When Ba6Mn5Cr2O3(PO4)(P2O7)5 (space group P1) is calculated with r2SCAN+U (remark: the magnetic order is undecided), the maximum local moment m_max is 4.21 Bohr magnetons, the μ_0M_s is 0.00 T and the energy advantage of parallel spin alignment over the best alternative arrangement is -8.6 meV per magnetic atom.
When the NiPd3(1 0 3) surface (space group P4/nmm) is calculated with r2SCAN, the surface energy is 1.7 J/m².
We ran HSE06 on V2S3 (space group P21/m) and found that its calculated energy band gap is 1.0 eV.
We ran r2SCAN+rVV10 on Bi15Te22 (space group Cm) (remark: with most of the surface rearranged) and found that its percentage of total facet area from the dominant form in the equilibrium morphology is 71 % and its elongation of the equilibrium crystal shape is 1.1.
When the Tl3ScIn2Se6(0 0 1) surface (space group C2/m) is calculated with r2SCAN+rVV10, the ionization potential is 4.2 eV.
When rhombohedral Ba2BiTaO6 is calculated with HSE06, the ΔHf is -2.6 eV per atom.
We ran r2SCAN+rVV10 on Y2Pd2O7 (space group Fd-3m) and found that its net magnetization is 0.0 Bohr magnetons per atom.
When Ti13W2O32 (space group Pmm2) is calculated with r2SCAN+U, the ΔHf is -3.1 eV per atom.
When CsRbCd2Cl6 (space group Pmn21) is calculated with r2SCAN+rVV10, the calculated energy band gap is 2.6 eV.
When Ba2CoO4 (space group P2_1/c) is calculated with r2SCAN+U, the D_calc is 5.56 g/cm^3 and the formation energy with respect to competing phases is -19 meV/atom.
We ran HSE06, with the vacuum from r2SCAN+rVV10 on the LaYS4(1 0 0) surface (space group P2_1) (against: TiO2) and found that its HSE06 ionization potential is 5.93 eV and its HSE06 electron affinity is 4.88 eV.
We ran r2SCAN on the HfNiCu2(0 1 2) surface (space group Pmmn) (no spin) and found that its vacuum work function is 4.3 eV.
When LiHCO3 (space group P-1) is calculated with a learned potential, on a structure that the potential relaxed and DFT didn't, the volume after relaxation with a machine-learning interatomic potential instead of DFT is 9.63 Å³ per atom, the ΔEf with both energy and relaxation from an ML potential instead of DFT is -1.716 eV per atom and the ΔE_MLIP vs. competing phases (MLIP-relaxed, not DFT-relaxed) is -2 meV/atom.
We ran r2SCAN on the (001) surface of Sc4V6C9 (space group C2/m) and found that its surface energy is 1.7 J/m².
We ran r2SCAN on a H_i center in TiWC2 (space group I4_1/amd) and found that its change in total magnetization of the cell upon insertion of one H atom is 0.00 Bohr magnetons.
We ran r2SCAN on CoNi3 (space group Cmmm) and found that its mean atomic volume is 11 Å³ per atom.
When Ta2Ni5Pd (space group P4/mmm) is calculated with r2SCAN, the ΔHf is -0.3 eV per atom.
We ran r2SCAN on the (100) surface of BiP7 (space group P213) and found that its ionization potential is 5.5 eV.
We ran HSE06 on CuAlTe2 (space group P2_1/c) and found that its calculated energy band gap is 2.1 eV. In experiments on CuAlTe2 (chalcopyrite, I-42d), the band gap is 2.06 eV (300 K).
When Ni6Zn3Al2Ge3 (space group Ia-3) is calculated with HSE06, the calculated energy band gap is 0.0 eV.
We ran r2SCAN on Bi7Ta3O18 (space group C2/m) and found that its mean atomic volume is 15 Å³ per atom. Experimentally, it has a volume of 14.47 Å³/atom (293 K, diffraction).
When BaAg2 (space group P6/mmm) is calculated with LDA, the mean atomic volume is 27 Å³ per atom. When BaAg2 (Imma) is measured, the volume is 28.16 Å³/atom (diffraction).
We ran r2SCAN+U on the CuMg4O5(1 3 0) surface (space group Pnnm) and found that its surface energy is 1.1 J/m².
We ran optB86b-vdW on AgSb16F47 (space group P1) (no spin) and found that its mean atomic volume is 16 Å³ per atom.